At the GFN1-xTB (tight binding) level, zincblende gallium arsenide (under +1.5% shear between [110] and [001]) shows a strain energy of 0.592 meV atom⁻¹ and a tangential stress of 0.535 GPa.
According to DFT-r2SCAN, hexagonal titanium diboride has a mean atomic volume of 8.5 A^3/atom. As measured, it has a volume of 8.59 Å³/atom (diffraction).
At the DFT-PBEsol level, Na2IF (P4/mmm) shows a theoretical Eg of 3.96 eV.
At the SCAN level, CNaOP (R3m) shows a conduction-band effective mass of 1.38 m_0.
At the DFT-PBEsol level, CdPbSe3Sn (P3m1) shows an elastic modulus C44 of 29.92 GPa, a Poisson's ratio (Hill) of 0.323, a vL (polycrystal) of 3.558 km/s, a vt (polycrystal) of 1.820 km/s and a Debye temperature from elastic constants of 205.8 K.
According to DFT-PBEsol, antifluorite rubidium selenide (Fm-3m) (ε_biax = -2.25% in the (001) plane, all other strains zero) (remark: doubtful) has a hole effective mass mh* harmonically averaged over directions of 2.149 m_0.
At the DFT-r2SCAN level, CHfNTi (P3m1) shows a lowest q = 0 optical phonon frequency ν_opt (minus sign if imaginary) of 193.0 cm-1.
At the r2SCANh level, zinc-blende GaSb (F-43m) shows a theoretical smallest direct gap of 0.995 eV. Experiment gives GaSb (F-43m) a band gap of 0.73 eV (298 K).